First-principles data

Formula, Symmetry, Case, expt., Theory, Remark, Result
chromium silver selenide CrAg₃Se₄, P-43m, -, -, HSE06, doubtful: the cell isn't fully relaxed; without LO-TO splitting, highest-frequency Γ mode without LO–TO splitting 285 1/cm
L12-ordered Au₃Cu, -, under biaxial strain of +2% in the (110) plane, "unstrained Au3Cu (ordered L1_2, Pm-3m): band gap 0 eV (metallic, no gap)", HISS, -, calculated bandgap 0.00 eV
ordered W₀.₈Mo₀.₂C, P-6m2, -, -, r2SCAN, -, length of lattice vector a 2.912 Å; unit-cell edge length c 14.16 Å; crystallographic density Dx 14.23 g/cm^3; average nearest-neighbor distance 2.197 Å
K2 Se1 Sn1 Te1, P2₁/m, -, -, r2SCAN+rVV10, -, mean atomic volume 38.3 Å³ per atom
S1 Se1 Te4 Zn6, I222, under biaxial strain of -0.8% in the (010) plane, -, HSE06, -, calculated bandgap 1.21 eV
Al6 N5 P1, P31m, under biaxial strain of +1.2% in the (0001) plane, -, LDA, -, calculated bandgap 3.09 eV
LaPbSbO6, P312, at 20 GPa, -, r2SCAN, -, length of lattice vector a 5.373 Å; unit-cell edge length c 4.712 Å; crystallographic density Dx 7.946 g/cm^3; average nearest-neighbor distance 2.015 Å; min. Pb–1NN distance 2.115 Å; maximum first-shell Pb–neighbour separation r_max 2.115 Å
C1 Ge1 Si6 Sn4, C2, -, -, PET-OMat-S (machine-learned potential), -, heat of formation 0.28 eV atom⁻¹
intermetallic RuTiAl, I4mm, "[110], [001] shear strain component = +4.5%", -, PBEsol, -, magnetic moment 0.15 Bohr magnetons per atom
barium sulfide BaS₃, Aea2, "ε_[010] = -2.4%, uniaxial", -, r2SCAN, -, lowest zone-center optical phonon frequency (negative if imaginary) 40.86 1/cm; mean electronic dielectric constant ε∞ 4.528; long-wavelength index of refraction (isotropic average) 2.128
magnesium carbide Mg₂C, Fm-3m, under biaxial strain of +1.5% in the (001) plane, -, vdW-DF3-opt1, -, mean atomic volume 13.6 Å³ per atom
Br4 C6 O6 Ru2, C2/m, at 0.5 GPa, -, r2SCAN+D3(BJ), -, maximum first-shell Ru–neighbour separation r_max 1.902 Å; relative change in volume ΔV/V0 -3.720 %
Cd1 Cu2 Ge1 Se4, I-4, at the lattice parameters of Cu₂ZnGeSe₄, "unstrained Cd1 Cu2 Ge1 Se4 (Pmn21): highest zone-centre phonon 277 cm⁻¹ (powder, 295 K, micro-Raman)", PBEsol, without LO-TO splitting, highest-frequency Γ mode without LO–TO splitting 267 1/cm
intermetallic Mo₃Au₂, I4/mmm, -, -, PBEsol, without LO-TO splitting, highest-frequency Γ mode without LO–TO splitting 258 1/cm
Ba2SrPbS4, P2/m, -, -, PET-MAD-S 1.6 (machine-learned potential), -, mean atomic volume 30.0 Å³ per atom
rubidium gold chloride Rb₂AuCl, Fm-3m, -, -, HSE06, -, heat of formation -1.06 eV atom⁻¹
Ag1 Al1 S1 Se3 Zn2, Cm, -, -, PBEsol, -, incompressibility 67 GPa
wurtzite BeS, P6₃mc, -, -, HISS, -, calculated smallest valence-to-conduction band gap at the same k-point 6.811 eV
manganese nitride Mn₃N, P6₃22, -, -, r2SCAN, not the ground state, magnetic moment 2.30 Bohr magnetons per atom
C1 N3 Ti4, R-3m, -, -, HSE06, -, calculated bandgap 0.00 eV
lead magnesium selenide Pb₃MgSe₄, P4/mmm, -, -, MS-B86bl, -, heat of formation -0.62 eV atom⁻¹
intermetallic Zr₄Au₃In, P4/mmm, -, -, BEEF-vdW, -, heat of formation -0.40 eV atom⁻¹
Ge4 S1 Se4 Sn1, R3m, -, -, HSE06, -, mean atomic volume 23.7 Å³ per atom
niobium tin sulfide NbSnS₄, C2/m, -, -, r2SCAN+D3(BJ), -, mean atomic volume 21.8 Å³ per atom